Simulation summary

trigonal FeMo$_2$O$_8$Rb in P$\bar{3}$m1, No. 164
functional: PBEsol
spin contribution to the Fe magnetic moment: 3.73 μ_B
observed: FeMo2O8Rb (P-3): ordered moment 3.9 μB (for Fe)

hexagonal FeGe in P6/mmm
functional: vdW-DF-cx
spin contribution to the Fe magnetic moment: 1.44 μ_B
observed: ordered moment 1.7 μB (hexagonal, for Fe, neutron diffraction)

rutile FeF2 in P42/mnm
functional: rVV10
spin contribution to the Fe magnetic moment: 3.29 μ_B
observed: ordered moment 4.05 μB (rutile, powder, for Fe, neutron diffraction)

tetragonal CuFeSe$_2$ in P$\bar{4}$2m, No. 111
functional: PBE
spin contribution to the Fe magnetic moment: 2.77 μ_B

tetragonal FeTe in P4/nmm, No. 129
functional: vdW-DF2
spin contribution to the Fe magnetic moment: 2.60 μ_B
observed: ordered moment 2 μB (for Fe, approximate value, slight excess Fe, neutron diffraction)

orthoferrite FeO$_3$Y
functional: r2SCAN+U
spin contribution to the Fe magnetic moment: 3.94 μ_B

Fe2SiO4 in Pnma
functional: LAK
spin contribution to the Fe magnetic moment: 3.48 μ_B
observed: ordered moment 4.27 μB (olivine, for Fe, 40 K, neutron powder diffraction)

orthorhombic BaF$_4$Fe in Cmc2$_1$, No. 36
functional: BLYP
spin contribution to the Fe magnetic moment: 3.29 μ_B
observed: ordered moment 4.1 μB (for Fe, 4.2 K)

marcasite-type FeSe$_2$ in Pnnm, No. 58
functional: vdW-DF-cx
spin contribution to the Fe magnetic moment: 0.00 μ_B

orthorhombic LaFeO3 in Pnma
functional: r2SCAN+D3
spin contribution to the Fe magnetic moment: 3.79 μ_B
observed: ordered moment 3.77 μB (powder, for Fe, time-of-flight neutron diffraction)

cubic Fe$_2$GaMn in Fm$\bar{3}$m, No. 225
functional: PBE+D3
spin contribution to the Fe magnetic moment: 0.00 μ_B
spin contribution to the Mn magnetic moment: 2.23 μ_B

ε-FeSi
functional: vdW-DF3-opt2
spin contribution to the Fe magnetic moment: 0.00 μ_B

monoclinic FePS$_3$ in C2/m, No. 12
functional: r2SCAN0
spin contribution to the Fe magnetic moment: 3.63 μ_B
observed: ordered moment 4.52 μB (monoclinic layered, single crystal, for Fe, 2 K, single-crystal neutron diffraction)

alpha-Fe$_2$O$_3$ in R$\bar{3}$c, No. 167
functional: HSEsol
spin contribution to the Fe magnetic moment: 3.89 μ_B
observed: ordered moment 5 μB (α, corundum, for Fe, approximate, neutron diffraction)

L12 FeNi$_3$ in Pm$\bar{3}$m, No. 221
functional: OFR2
spin contribution to the Fe magnetic moment: 2.96 μ_B
spin contribution to the Ni magnetic moment: 0.73 μ_B
observed: ordered moment 2.99 μB (Cu3Au type, for Fe, ordered state), ordered moment 0.62 μB (Cu3Au type (L1_2), for Ni, 298 K, neutron diffraction and magnetization)

rhombohedral Fe$_2$LuO$_4$ in R$\bar{3}$m, No. 166
functional: BEEF-vdW
spin contribution to the Fe magnetic moment: 3.44 μ_B

cubic Fe$_4$P$_{12}$Pr in Im$\bar{3}$, No. 204
functional: revTPSS
remark: 4f moments left out
spin contribution to the Fe magnetic moment: 0.00 μ_B

double perovskite Cs2NaFeCl6 in Fm-3m
functional: HSE06
spin contribution to the Fe magnetic moment: 4.13 μ_B
observed: ordered moment 3.4 μB (for Fe, 1.5 K, neutron powder diffraction)

orthorhombic Fe$_4$O$_5$ in Cmcm, No. 63
functional: revPBE
spin contribution to the Fe magnetic moment: 3.46 μ_B
spin contribution to the O magnetic moment: 0.16 μ_B

monoclinic BrFeO$_5$Te$_2$ in P2$_1$/c, No. 14
functional: PBEsol
spin contribution to the Fe magnetic moment: 3.58 μ_B
observed: ordered moment 4.02 μB (single crystal, for Fe, amplitude of incommensurate modulated moment, combined 1.8 K and 5 K data, neutron diffraction)

bcc Fe
functional: rev-vdW-DF2
spin contribution to the Fe magnetic moment: 2.19 μ_B
observed: ordered moment 2.2 μB (bcc, for Fe, 0 K, neutron diffraction)

cubanite (CuFe$_2$S$_3$)
functional: OFR2
spin contribution to the Fe magnetic moment: 2.87 μ_B
observed: ordered moment 3.2 μB (for Fe, roughly)

calcite-type FeBO3 in R-3c
functional: rev-vdW-DF2
spin contribution to the Fe magnetic moment: 3.67 μ_B
observed: ordered moment 4.7 μB (for Fe, at 77 K)

BaFe12O19 in P63/mmc
functional: HSE06
spin contribution to the Fe magnetic moment: 4.00 μ_B
spin contribution to the O magnetic moment: 0.39 μ_B
observed: ordered moment 4.27 μB (single crystal, for Fe, 4 K, single-crystal neutron diffraction)

brunogeierite (Fe$_2$GeO$_4$)
functional: r2SCAN
spin contribution to the Fe magnetic moment: 3.49 μ_B
observed: ordered moment 4.05 μB (for Fe, the largest amplitude of a modulated moment, at 1.8 K, by neutron diffraction, on a powder)

L12 Fe$_3$Pt
functional: RPBE
spin contribution to the Fe magnetic moment: 2.84 μ_B
spin contribution to the Pt magnetic moment: 0.39 μ_B
observed: ordered moment 2.7 μB (for Fe), ordered moment 0.5 μB (ordered fcc, for Pt)

FeI2 in P-3m1
functional: revPBE
remark: it relaxed far from the starting structure
spin contribution to the Fe magnetic moment: 3.48 μ_B
observed: ordered moment 3.7 μB (CdI2 type, for Fe)

gamma′-Fe$_4$N in Pm$\bar{3}$m, No. 221
functional: rVV10
spin contribution to the Fe magnetic moment: 2.96 μ_B
observed: ordered moment 2.01 μB (γ', for Fe, Fe(II) face-centre site, neutron or hyperfine field)

yttrium iron garnet (Fe$_5$O$_{12}$Y$_3$)
functional: r2SCAN
spin contribution to the Fe magnetic moment: 3.86 μ_B
observed: ordered moment 3.75 μB (garnet, for Fe, octahedral (a) site, polarized neutron diffraction)

inverse Heusler CoFe$_2$Si in F$\bar{4}$3m, No. 216
functional: revPBE+D3
spin contribution to the Fe magnetic moment: 2.62 μ_B
spin contribution to the Co magnetic moment: 1.07 μ_B

Fe2BP3O12 in P63/m
functional: r2SCAN
spin contribution to the Fe magnetic moment: 3.93 μ_B

Fe2Mo3O8 in P63mc
functional: r2SCAN+rVV10
spin contribution to the Fe magnetic moment: 3.52 μ_B
spin contribution to the Mo magnetic moment: 0.08 μ_B
observed: ordered moment 4.61 μB (hexagonal polar, for Fe, 1.7 K, neutron powder diffraction)